Computed values

DFT-PBEsol predicts that Na2ZnFeF6 (space group C2/m) (1 + 1 superlattice) has a net magnetization of 0.40 μB per atom.
SCAN+rVV10 gives Ag4PtAu (space group P-3m1) (3 + 3 superlattice) (remark: doubtful: it includes the strain energy of another functional's geometry) a ΔH_f of -0.03 eV/atom.
PET-OMat-S (machine-learned potential) gives Fe3Hf4Ir (space group P4/mmm) a shear modulus (VRH average) of 66.00 GPa, a Hill Young's modulus E_H of 175.3 GPa, an elastic modulus C11 of 251.9 GPa, an elastic modulus C12 of 120.1 GPa, an elastic modulus C13 of 130.2 GPa and an elastic modulus C33 of 266.6 GPa.
PET-OMat-S (machine-learned potential) predicts that Co2GeSiTi2 (space group Pmc21) (SL with (m, n) = (4, 4)) has a mean atomic volume of 13.5 Å3/atom.
DFT (r2SCAN) gives CsCl-type HfRh a density of states within about 0.4 eV of the Fermi energy of 0.878 states/eV per atom.
As measured, Se2Ta (R3m) has a band gap of 0 eV (a metal, no gap). DFT-PBEsol gives 3R-Se2Ta a calculated band-gap energy of 0.00 eV.
hybrid DFT (HSE06) predicts that CN2Ti3Zr3 (space group P31m) (SL with (m, n) = (1, 1)) (remark: doubtful) has a net magnetization of 0.23 μB per atom.
mBJ gives CdF6K2Zn (space group P4/mmm) (SL with (m, n) = (1, 1)) an electron effective mass m* of 0.59 m0.
Experiment gives NiMn (L1_0, P4/mmm) a band gap of 0 eV (a metal, no gap). PBEsol+DMFT predicts that B2 NiMn (space group Pm-3m) has a calculated band-gap energy of 0.00 eV.
hybrid DFT (HSE06) predicts that Ca2GeN2Rh2Si (space group P4mm) (SL with (m, n) = (1, 1)) has a mean atomic volume of 16.0 Å3/atom.
DFT (LDA) gives CrNa2Se4Ti (space group P2/m) a net magnetization of 0.49 μB per atom.
DFT-PBEsol gives 3R-CuGaO2 an electron effective mass m* of 0.47 m0.